First-principles data

| crystal | symmetry | case | measured | method | remark | result |
|---|---|---|---|---|---|---|
| orthorhombic Zr₂ZnC | Cmcm, orthorhombic | (001) surface plane, 4.5-Å-thick slab | - | BEEF-vdW | - | calculated energy band gap 0.00 eV |
| CoPt3 | Pm-3m | Ta substituting for Pt, 1 in 24 | - | GGA-PBEsol | doubtful | cell spin magnetic moment 19.23 Bohr magnetons |
| trigonal TaPt₂S₂Se₄ | P3m1, trigonal | neutral Se monovacancy (site 1 of 4), 36-atom supercell, elemental reference states | - | PET-MAD-S 1.6 (machine-learned potential) | doubtful: it includes the strain energy of another functional's geometry | ΔE_f 2.14 eV |
| C15 TaV₂ | Fd-3m, cubic | Mg substitutional on vanadium, 1 out of 16 | - | r²SCAN+rVV10 | - | mean density of states in a window of roughly ±0.4 eV centred on E_F 1.054 states/eV per atom |
| cubic SrZrF₆ | Fm-3m, cubic | - | - | HSE06 | - | calculated energy band gap 9.32 eV |
| w-BN | P6₃mc, hexagonal | As substitutional on N, 1 out of 36 | - | r²SCAN | - | unit-cell edge length a 2.571 Å; c-axis length 4.254 Å; average distance from the impurity site to the 4 nearest atoms 1.825 Å; relative change in mean atomic volume 3.250 % |
| monoclinic Al₂Te₅ | C2/m, monoclinic | nanosheet, 2L | - | PET-OMat-S+D3(BJ) (machine-learned potential) | - | energy of cleavage 0.33 J/m² |
| tetragonal KMoPO₅Cl | P4/nmm, tetragonal | Se substitutional on P, 1 out of 4 | - | r²SCAN+D3(BJ)-ATM | doubtful: the result may have an error that comes from the set-up or the analysis | max. atomic spin moment m_s 0.494 Bohr magnetons |
| tetragonal Zn₂TiO₄ | - | Si substitutional on Zn (6-fold site), 1 out of 8 | - | vdW-DF2 | doubtful: it includes the strain energy of another functional's geometry | energy of substitution 0.19 eV |
| Ta2Pt3S2Se8 | C2/m | - | - | r²SCAN+D3(BJ)-ATM | doubtful: it includes the strain energy of another functional's geometry | heat of formation -0.63 eV atom⁻¹ |
| tetragonal Sr₂MgAu₄Si₃ | P-4m2, tetragonal | Ga substitutional on Si (4-fold site), 1 out of 12 | - | r²SCAN+rVV10 | - | mean density of states in a window of roughly ±0.4 eV centred on E_F 0.378 states/eV per atom |
| hexagonal ZrFe₆Ge₆ | P6/mmm, hexagonal | - | a = 5.053, c = 8.028 Å (300 K, powder neutron diffraction) | GGA-PBEsol | not the ground state | unit-cell edge length a 4.960 Å; c-axis length 7.935 Å |
| monoclinic Sc₃Te₂Se₂ | C2/m, monoclinic | - | - | HISS | - | calculated energy band gap 0.00 eV |
| tetragonal LaCuCoP₂ | I-4m2, tetragonal | (100) surface plane, 7.9-Å-thick slab | - | HSEsol | - | electron work function 3.93 eV |
| orthorhombic PuBr₃ | Cmcm, orthorhombic | Cd substitutional on Pu, 1 out of 6 | - | HSEsol | - | cell spin magnetic moment 24 Bohr magnetons; max. atomic spin moment m_s 4.752 Bohr magnetons |
| Ti3GeN | Cmcm | neutral N interstitial, 30-atom cell | - | r²SCAN | - | mean density of states in a window of roughly ±0.4 eV centred on E_F 0.502 states/eV per atom |